[r2SCAN+rVV10] C₈H₁₂Br₂Se (space group C2/c): average volume per atom = 10.4 A^3/atom [experiment: volume 10.73 Å³/atom (100 K, diffraction)]
[r2SCAN+rVV10] C13H16O4S2 (space group P21): average volume per atom = 9.6 A^3/atom